DFT results

When Ta5Nb3C8 (R3m) is calculated with GGA-PBE, the length of lattice vector a is 3.168 angstrom, the length of lattice vector c is 62.08 angstrom, the density ρ is 11.81 g cm⁻³, the mean NN distance is 2.235 angstrom, the shortest Ta–neighbor distance in the first coordination shell is 2.226 angstrom and the longest Ta bond length in the first coordination shell is 2.245 angstrom. We ran GGA-PBEsol on an atomically thin sheet of InGaSeTe and found that its length of lattice vector a is 4.008 angstrom, its mean NN distance is 2.619 angstrom and its vertical height h between the lowest and highest atoms is 5.206 angstrom. We ran GGA-PBEsol on Mo5Ni (No. 65) (P = 7.5 GPa) and found that its length of lattice vector a is 3.167 angstrom, its unit-cell parameter b is 12.65 angstrom, its length of lattice vector c is 4.254 angstrom, its density ρ is 10.49 g cm⁻³ and its mean NN distance is 2.599 angstrom. We ran GGA-PBEsol on ordered Ga0.5Al1.5O3 (No. 8) (biaxially strained by +1.5% in the (001) plane) and found that its length of lattice vector a is 12.13 angstrom, its unit-cell parameter b is 3.005 angstrom, its length of lattice vector c is 5.641 angstrom, its density ρ is 4.104 g cm⁻³, its mean NN distance is 1.807 angstrom and its shortest O–neighbor distance in the first coordination shell is 1.764 angstrom. When BC8 germanium is calculated with LDA, the length of lattice vector a is 6.883 angstrom, the density ρ is 5.917 g cm⁻³ and the mean NN distance is 2.433 angstrom. Measurements on it find a = 6.932 Å (BC8, 298 K, metastable, recovered from high pressure, powder X-ray diffraction) and a density of 5846 kg/m³, or 5.846 g/cm³ (δ, cubic, metastable, decompressed from high pressure). We ran GGA-PBE on TiNbN2 (P4/mmm) (+0.75% biaxial strain in the (001) plane) and found that its length of lattice vector a is 3.097 angstrom, its length of lattice vector c is 4.309 angstrom, its density ρ is 6.781 g cm⁻³, its mean NN distance is 2.154 angstrom, its shortest Ti–neighbor distance in the first coordination shell is 2.154 angstrom and its longest Ti bond length in the first coordination shell is 2.190 angstrom. When Cu2In2SnSb (No. 115) (biaxially strained by +4.5% in the (001) plane) is calculated with GGA-PBEsol, the length of lattice vector a is 4.703 angstrom, the length of lattice vector c is 6.091 angstrom, the density ρ is 7.362 g cm⁻³, the mean NN distance is 2.797 angstrom, the shortest In–neighbor distance in the first coordination shell is 2.813 angstrom and the longest In bond length in the first coordination shell is 2.813 angstrom. We ran PBE+D3(BJ) on WMoP2I2 (No. 187) (P = 8 GPa) and found that its length of lattice vector a is 3.233 angstrom, its length of lattice vector c is 11.91 angstrom, its density ρ is 9.171 g cm⁻³, its mean NN distance is 2.581 angstrom, its shortest Mo–neighbor distance in the first coordination shell is 2.405 angstrom and its longest Mo bond length in the first coordination shell is 2.405 angstrom. When In3AlP2Sb2 (No. 160) (+0.5% uniaxial deformation along [11-20]) is calculated with GGA-PBEsol, the length of lattice vector a is 4.300 angstrom, the length of lattice vector c is 42.58 angstrom, the density ρ is 4.928 g cm⁻³, the mean NN distance is 2.609 angstrom, the shortest Sb–neighbor distance in the first coordination shell is 2.668 angstrom and the longest Sb bond length in the first coordination shell is 2.785 angstrom. When defect chalcopyrite ZnGa2S4 (I-4) is calculated with r²SCAN+D3(BJ), the length of lattice vector a is 5.269 angstrom, the length of lattice vector c is 10.33 angstrom, the density ρ is 3.857 g cm⁻³, the mean NN distance is 2.285 angstrom and the shortest Ga–X distance (X any atom) is 2.277 angstrom. Experiment gives ZnGa2S4 (I-4) a = 5.274, c = 10.44 Å (thiogallate) and a density of 3.8 g/cm³ (defect chalcopyrite, structure uncertain). When GdTl9Se2Te4 (No. 87) is calculated with PBE+U, the length of lattice vector a is 9.062 angstrom and the length of lattice vector c is 13.30 angstrom. When AuNi2 (No. 139) (alternating spin-up and spin-down (110) planes) is calculated with GGA-PBEsol, the length of lattice vector a is 2.959 angstrom, the length of lattice vector c is 8.602 angstrom, the density ρ is 13.86 g cm⁻³ and the mean NN distance is 2.469 angstrom. We ran GGA-PBEsol on rock salt indium monoselenide (No. 225) and found that its length of lattice vector a is 5.805 angstrom, its density ρ is 6.581 g cm⁻³ and its mean NN distance is 2.902 angstrom. In experiments on InSe (phase not stated), the density is 5.55 g/cm³. We ran GGA-PBE on ordered Ge0.5Si2.5N4 (No. 82) and found that its length of lattice vector a is 6.536 angstrom, its length of lattice vector c is 6.585 angstrom, its density ρ is 3.838 g cm⁻³ and its mean NN distance is 1.758 angstrom. We ran r²SCAN on IrCu2Al (No. 160) and found that its length of lattice vector a is 4.120 angstrom, its length of lattice vector c is 20.84 angstrom, its density ρ is 11.26 g cm⁻³, its mean NN distance is 2.470 angstrom, its shortest Al–neighbor distance in the first coordination shell is 2.453 angstrom and its longest Al bond length in the first coordination shell is 2.930 angstrom. We ran GGA-PBE on ordered In0.5Ga0.5P (No. 160) (biaxially strained by +1% in the (0001) plane) and found that its length of lattice vector a is 4.093 angstrom, its length of lattice vector c is 39.68 angstrom, its density ρ is 4.266 g cm⁻³, its mean NN distance is 2.454 angstrom, its shortest In–neighbor distance in the first coordination shell is 2.537 angstrom and its longest In bond length in the first coordination shell is 2.579 angstrom. We ran GGA-PBE on VIrSb (No. 61) and found that its length of lattice vector a is 6.329 angstrom, its unit-cell parameter b is 7.254 angstrom and its length of lattice vector c is 9.435 angstrom. We ran r²SCAN on ordered KCl0.5Br0.5 (No. 166) and found that its length of lattice vector a is 4.557 angstrom, its length of lattice vector c is 22.36 angstrom, its density ρ is 2.398 g cm⁻³, its mean NN distance is 3.199 angstrom, its shortest K–neighbor distance in the first coordination shell is 3.173 angstrom and its longest K bond length in the first coordination shell is 3.276 angstrom. When Co3Cu2 (No. 156) is calculated with GGA-PBE, the length of lattice vector a is 2.505 angstrom, the length of lattice vector c is 20.80 angstrom, the density ρ is 8.929 g cm⁻³, the mean NN distance is 2.471 angstrom, the shortest Cu–neighbor distance in the first coordination shell is 2.505 angstrom and the longest Cu bond length in the first coordination shell is 2.585 angstrom. We ran GGA-PBE on YSc2In2N5 (No. 44) (-0.5% uniaxial deformation along [100]) and found that its length of lattice vector a is 3.292 angstrom, its unit-cell parameter b is 4.721 angstrom, its length of lattice vector c is 16.45 angstrom, its density ρ is 6.215 g cm⁻³, its mean NN distance is 2.296 angstrom and its shortest In–neighbor distance in the first coordination shell is 2.313 angstrom. When an atomically thin sheet of ScSbTe3 is calculated with GGA-PBEsol, the length of lattice vector a is 4.170 angstrom, the mean NN distance is 2.914 angstrom and the vertical height h between the lowest and highest atoms is 7.063 angstrom. When NiInF5 (No. 63) is calculated with PBE+U, the length of lattice vector a is 3.889 angstrom, the unit-cell parameter b is 10.43 angstrom and the length of lattice vector c is 10.27 angstrom. When AgCrF3 (No. 140) (moments aligned ferromagnetically) is calculated with GGA-PBEsol, the length of lattice vector a is 5.600 angstrom, the length of lattice vector c is 8.127 angstrom, the density ρ is 5.651 g cm⁻³ and the mean NN distance is 2.133 angstrom. When gamma-TaNO (-0.8% uniaxial deformation along [100]) is calculated with GGA-PBEsol, the length of lattice vector a is 12.95 angstrom, the unit-cell parameter b is 3.878 angstrom, the length of lattice vector c is 6.704 angstrom, the density ρ is 8.724 g cm⁻³, the mean NN distance is 1.947 angstrom and the shortest O–neighbor distance in the first coordination shell is 1.912 angstrom. Measurements on TaNO (C2/m) find a = 12.931, b = 3.874, c = 6.698 Å (powder X-ray diffraction, on the paper's own axes). We ran r²SCAN on TiTaSiGe (Pmm2) (-2% uniaxial strain along [010]) and found that its length of lattice vector a is 3.599 angstrom, its unit-cell parameter b is 7.476 angstrom, its length of lattice vector c is 4.676 angstrom, its density ρ is 8.699 g cm⁻³, its mean NN distance is 2.581 angstrom and its shortest Si–neighbor distance in the first coordination shell is 2.538 angstrom. We ran GGA-PBEsol on Ca2In2O5 (No. 46) and found that its length of lattice vector a is 14.97 angstrom, its unit-cell parameter b is 5.872 angstrom, its length of lattice vector c is 5.747 angstrom, its density ρ is 5.124 g cm⁻³, its mean NN distance is 2.121 angstrom and its shortest In–X distance (X any atom) is 2.033 angstrom. We ran GGA-PBEsol on TiO2 (titanium dioxide) (No. 152) (+0.8% uniaxial deformation along [1-100]) and found that its length of lattice vector a is 5.743 angstrom, its length of lattice vector c is 6.249 angstrom, its density ρ is 2.240 g cm⁻³, its mean NN distance is 1.809 angstrom, its shortest O–neighbor distance in the first coordination shell is 1.808 angstrom and its longest O bond length in the first coordination shell is 1.810 angstrom. Measurements on unstrained TiO2 (tetragonal) find a density of 4.24 g/cm³ (X-ray). When Mn5Sn3Ge4 (No. 107) is calculated with GGA-PBE, the length of lattice vector a is 8.044 angstrom and the length of lattice vector c is 6.364 angstrom. We ran GGA-PBEsol on an atomically thin sheet of ordered FeS0.5Se0.5 (uniaxially strained by -1.5% along a shortest lattice vector) and found that its length of lattice vector a is 3.561 angstrom, its unit-cell parameter b is 7.264 angstrom, its mean NN distance is 2.177 angstrom, its vertical height h between the lowest and highest atoms is 2.803 angstrom, its longest Fe bond length in the first coordination shell is 2.570 angstrom and its transverse in-plane strain ε_trans is 1.221 %. We ran GGA-PBEsol on MoIn4 (No. 71) (P = 2 GPa) and found that its length of lattice vector a is 4.670 angstrom, its unit-cell parameter b is 6.053 angstrom, its length of lattice vector c is 8.027 angstrom, its density ρ is 8.128 g cm⁻³, its mean NN distance is 2.752 angstrom and its average of the 7 shortest interatomic distances from the In site is 2.896 angstrom. When HfZrTiSe6 (P3m1) is calculated with rev-vdW-DF2, the length of lattice vector a is 3.681 angstrom, the length of lattice vector c is 18.23 angstrom, the density ρ is 6.144 g cm⁻³ and the mean NN distance is 2.645 angstrom. We ran GGA-PBEsol on ordered Hf0.75Ti0.25O2 (No. 215) and found that its length of lattice vector a is 5.014 angstrom, its density ρ is 9.370 g cm⁻³ and its mean NN distance is 1.988 angstrom.